Within HLE17, SnI2 (space group Pnma) is found to have a computed smallest direct gap of 2.737 eV. Measurements on SnI2 (layered 2H-PbI2 type (1T) monolayer, P-3m1) find a band gap of 2.94 eV (monolayer, film, scanning tunnelling spectroscopy).
Within rSCAN, cubic AlIrZrSr (space group F-43m, No. 216) is found to have an effective mass of electrons of 0.26 m_e.
Within r2SCAN, tetragonal NiFeCu2Zr8 (space group P422, No. 89) is found to have a computed energy gap of 0.00 eV.
B8 MgTe ((0001)-plane biaxial strain: +4.5%) was studied in TASK, where its hole conductivity effective mass (directional harmonic mean) equals 0.374 m_e.
Within WC, tetragonal Ni4HfS4 (space group I-42m, No. 121) is found to have an average DOS within approximately ±0.2 eV of the Fermi level of 0.850 states/eV per atom.
Within PBEsol, tetragonal FeRhCaP2 (space group I-4m2, No. 119) is found to have a density of 5.935 g/cm^3, a mean nearest-neighbour distance of 2.429 Å, a lattice constant a of 3.885 Å, a c-axis lattice parameter of 9.666 Å and an average of the 4 shortest interatomic distances from the Rh site of 2.285 Å.
monoclinic In2Ag4Au3 (space group C2/m, No. 12) was studied in AM05, where its average DOS within approximately ±0.2 eV of the Fermi level equals 0.302 states/eV per atom.
orthorhombic Cd4PbSe5 (space group Imm2, No. 44) was studied in r2SCAN, where its ΔEf equals -0.68 eV per atom.
trigonal Zr4HfSe5Te5 (space group P3m1, No. 156) was studied in HSE06, where its average DOS within approximately ±0.4 eV of the Fermi level equals 0.154 states/eV per atom.
trigonal Mn2SnF6 (space group P-31m, No. 162) was studied in PBEsol, where its effective mass of electrons equals 0.62 m_e.
Within PET-OMAD-S (machine-learned potential), cubic SiTe2 (space group Pa-3, No. 205) (uniaxial strain ε = +0.8% along [111]) is found to have a strain energy of 0.103 meV per atom and a uniaxial normal stress (compression negative) of 0.159 GPa.
tetragonal Zn2FeMn (space group I4/mmm, No. 139) (pressure: 3 GPa) was studied in LDA, where its average DOS within approximately ±0.2 eV of the Fermi level equals 0.653 states/eV per atom, its Fermi-surface average of vF equals 3.886 10⁵ m/s, its near-EF spin polarization equals -34.04 % and its largest single-site spin moment (m_max) equals 2.794 μB.
Within HSE06, trigonal NiPt2Zr3Si3 (space group P3m1, No. 156) (remark: doubtful: it includes the strain energy of another functional's geometry) is found to have a ΔEf of -1.10 eV per atom.
hexagonal GaRhU (space group P-62m, No. 189) was studied in PBEsol, where its ΔEf equals -0.46 eV per atom.
Within rev-vdW-DF2, monoclinic GeSnSSe3 (space group Cm, No. 8) is found to have an atomic volume of 23.9 Å3/atom.
Within GW (G0W0@r²SCAN), Li8SnGeO8 (space group Amm2) is found to have a computed energy gap of 6.07 eV.
Within r2SCAN, orthorhombic Cd2RbCsSbAs (space group Amm2, No. 38) is found to have a ΔEf of -0.53 eV per atom.
VCrB2 (space group Amm2) (+0.75% biaxial strain in the (001) plane) was studied in revTPSS, where its average DOS within approximately ±0.2 eV of the Fermi level equals 0.562 states/eV per atom and its Fermi-surface average of vF equals 3.465 10⁵ m/s.
trigonal Sn4Ni3Pt2 (space group P3m1, No. 156) was studied in MACE-MPA-0 (machine-learned potential), where its atomic volume equals 18.1 Å3/atom.
Within r2SCAN, monoclinic BeSnPbSe3 (space group P2_1/m, No. 11) is found to have an atomic volume of 28.2 Å3/atom.
Within r2SCAN, AlTi2C MAX phase (uniaxial strain ε = -1% along [1-100]) is found to have an average DOS within approximately ±0.2 eV of the Fermi level of 0.326 states/eV per atom, a strain energy of 1.335 meV per atom and a uniaxial normal stress (compression negative) of -3.116 GPa.
tetragonal V2MoN (space group P4/nmm, No. 129) was studied in PBEsol, where its elastic modulus C44 equals 66.85 GPa, its Poisson's ratio from the Hill-averaged bulk and shear moduli equals 0.330, its polycrystalline longitudinal elastic wave velocity vl equals 7.269 km/s, its transverse elastic wave velocity in the polycrystal equals 3.665 km/s and its Debye temperature from elastic constants equals 544.0 K.
Within EAM (force field), tetragonal Co4WTa5 (space group P4/mmm, No. 123) is found to have a bulk modulus B of 173 GPa.
Within optPBE-vdW, SrPbCl6 (space group R-3) is found to have an elastic modulus C33 of 56.48 GPa, an elastic modulus C44 of 11.98 GPa and a Poisson's ratio from the Hill-averaged bulk and shear moduli of 0.299.